Computed values

With HSE06, we obtain for LiOH [P4/nmm] a cell volume per atom of 9.4 Å³/atom. Experimentally, it has a volume of 9.08 Å³/atom (diffraction).
With r²SCAN, we obtain for tetragonal LuOs2Ge2 [I4/mmm] a net magnetic moment μ of 0.00 Bohr magnetons per atom.
With r2SCAN+rVV10, we obtain for tetragonal Mn5Co3Si2 [I4_1md] a cell volume per atom of 11.9 Å³/atom.
Calculations on tetragonal NdTc2Si2 [I4/mmm] with r²SCAN (remark: 4f moments left out; the magnetic order is undecided) yield a ferromagnetic stabilization energy relative to the lowest competing magnetic order of 4 meV per magnetic atom.
Calculations on cubic NaBaF3 [Pm-3m] with r²SCAN yield a cell volume per atom of 14.8 Å³/atom.
Calculations on orthorhombic CsBaCl3 [Imma] with PBE yield a net magnetic moment μ of 0.00 Bohr magnetons per atom.
With PBE, we obtain for orthorhombic SrHfF6 [Cmme] a theoretical density of 5.56 g/cm³, a decomposition energy ΔE_d (compound minus competing phases) of 19 meV per atom and a cohesive energy E_c of 5.72 eV per atom.
With r2SCAN+rVV10, we obtain for rhombohedral MoTeSe [R3m] a formation energy from the elements of -0.50 eV per atom.
Calculations on trigonal Sc2OCl [P-3m1] with r2SCAN+rVV10 yield an ionisation energy of a free-standing layer of 3.93 eV, a vacuum level difference across the freestanding monolayer of 0.00 eV, a calculated bandgap difference ΔE_g (isolated layer minus bulk crystal) of 0.00 eV, an isolated-layer net areal moment density m/A of 0 μB per nm² and an exfoliation energy of 17.2 meV/Å^2.
With r²SCAN, we obtain for orthorhombic YFe4B8 [Fmmm] (NM calculation) a cell volume per atom of 9.1 Å³/atom.
Calculations on monoclinic NiAuTe4 [P2/m] with r²SCAN (remark: the magnetic order is undecided) yield a maximum local moment m_max of 0.44 μ_B, a μ_0M_s of 0.04 T, a magnitude of the spin polarization at the Fermi level of 4 % and a ferromagnetic stabilization energy relative to the lowest competing magnetic order of -1 meV per magnetic atom.
With r2SCAN+rVV10, we obtain for cubic Rb3VSe4 [I-43m] a cell volume per atom of 33.9 Å³/atom.
With r²SCAN, we obtain for KBaLaI6 [P312] a cell volume per atom of 60.8 Å³/atom.
Calculations on cubic MnO [Pm-3n] with r2SCAN+U yield a calculated bandgap of 0.80 eV. Measurements on MnO (Fm-3m) find a band gap of 3.6 eV.
Calculations on GaTeCl [Pnnm] with r2SCAN+rVV10 yield a cell volume per atom of 28.7 Å³/atom. In the lab, it shows a volume of 28.80 Å³/atom (diffraction).
With r2SCAN linear response, mean field, we obtain for tetragonal CoO2 [I-42d] a Néel temperature in the mean-field approximation (linear response) of 2593 K.